DFT results

## trigonal PtBi$_2$ [P-3m1, No. 164], initial symmetry P-3m1
DFT-PBE results
density: 12.11 g cm⁻³
mean nearest-neighbor separation: 2.797 Å
lattice parameter along the a axis: 4.169 Å
c: 5.587 Å
smallest separation between any platinum atom and another atom: 2.797 Å
expt.: PtBi2 (pyrite, Pa-3): density = 13.526 g/cm³ (298 K)

## BaAgBi [P63/mmc], at 1.5 GPa
PET-OMat-S (machine-learned potential) results
volume per atom: 33 Å³ per atom
expt.: BaAgBi (P63/mmc) at ambient pressure: volume = 32.17 Å³/atom (293 K, diffraction)

## tetragonal Zn$_3$As$_2$ [P4$_2$/nmc, No. 137]
DFT-PBE results
density: 5.434 g cm⁻³
mean nearest-neighbor separation: 2.470 Å
lattice parameter along the a axis: 8.441 Å
c: 11.87 Å
mean first-shell distance ⟨R⟩ for the As site: 2.532 Å
expt.: density = 5.578 g/cm³ (D5_9, tetragonal), a = 8.316, c = 11.76 Å (Zn3P2 type)

## rhombohedral Pd$_3$PtAl$_3$Ge [R3, No. 146], ε$_{biax}$ = +0.8% in the (0001) plane
DFT-PBEsol results
perpendicular strain ε$_⊥$ along the (0001) normal: -0.706 %

## K3Sb2Cl9 [P321]
mBJ results
m$_h$* (harmonic average over directions): 0.903 m_0

## monoclinic Sc$_2$AlGaN$_4$ [Cm, No. 8]
DFT (LDA) results
electron effective mass m*: 0.39 m_0

## hexagonal MoCo$_3$ [P-6m2, No. 187], fixed MoRu$_3$ cell
DFT-PBEsol results
total magnetic moment per atom: 1.1 μB/atom

## ZnCdGaIn3O8 [R3m]
r²SCAN+D3(BJ) results
arithmetic mean of the Voigt and Reuss shear moduli: 56.20 GPa
Young's modulus E in the Hill approximation: 150.9 GPa
stiffness matrix element C11: 247.8 GPa
stiffness matrix element C12: 129.1 GPa
stiffness matrix element C13: 109.0 GPa

## orthorhombic CaCl$_2$ [Pnnm, No. 58]
HSEsol results
computed band gap: 7.0 eV
expt.: band gap = 10.5 eV (single crystal, XPS and quantum yield)

## trigonal In$_2$AlAs$_3$ [P3m1, No. 156], under uniaxial strain of -3% in the [1-100] direction
DFT-PBEsol results
lattice parameter along the a axis: 4.123 Å
c: 10.35 Å
density: 5.140 g cm⁻³
mean nearest-neighbor separation: 2.524 Å
shortest In–neighbor distance in the first coordination shell: 2.583 Å
longest center-to-vertex distance in the In coordination polyhedron: 2.635 Å

## orthorhombic Na$_2$TeO$_3$ [Pma2, No. 28]
DFT-PBE results
electron effective mass m*: 0.98 m_0

## HfSeO, sheet
DFT-PBEsol results
remark: without LO-TO splitting
top zone-centre optical mode: 454 1/cm